murashkoite (FeP): theory against experiment

Bulk modulus
- calculated, r2SCAN meta-GGA: 170 GPa
- expt.: 205 GPa (MnP-type orthorhombic, high-pressure diffraction)

Density
- calculated, r2SCAN meta-GGA: 6.36 g/cm³
- calculated, DFT (PBEsol): 6.573 g/cm³
- calculated, DFT (PBE): 6.35 g/cm³
- expt.: 6.187 g/cm³ (X-ray)
- expt.: 6.07 g/cm³ (MnP type, 298 K)

Volume
- calculated, SevenNet-l3i5 (machine-learned potential): 11.31 Å³/atom
- calculated, DFT (PBEsol): 10.97 Å³/atom
- calculated, DFT-LDA: 10.75 Å³/atom
- calculated, MACE-MPA-0 (machine-learned potential): 10.65 Å³/atom
- calculated, DFT (PBE): 11.35 Å³/atom
- calculated, PET-OMat-S (machine-learned potential): 11.32 Å³/atom
- calculated, r2SCAN meta-GGA: 11.34 Å³/atom
- calculated, CHGNet 0.3.0 (machine-learned potential): 11.35 Å³/atom
- calculated, rev-vdW-DF2: 11.26 Å³/atom
- expt.: 11.80 Å³/atom (diffraction)

Formation energy
- calculated, DFT (PBEsol): -0.763 eV/atom
- calculated, the RPA on formation and cohesion (on r2SCAN's orbitals): -0.46 eV/atom
- calculated, MACE-MPA-0 (machine-learned potential): -0.634 eV/atom
- calculated, DFT (PBE): -0.633 eV/atom
- calculated, rev-vdW-DF2: -0.671 eV/atom
- calculated, r2SCAN meta-GGA: -0.45 eV/atom
- calculated, PET-OMat-S (machine-learned potential): -0.62 eV/atom
- expt.: -28 kcal/mol, or -0.607 eV/atom (formation enthalpy, 298 K)
- expt.: -30 kcal/mol, or -0.65 eV/atom (formation enthalpy, 298 K)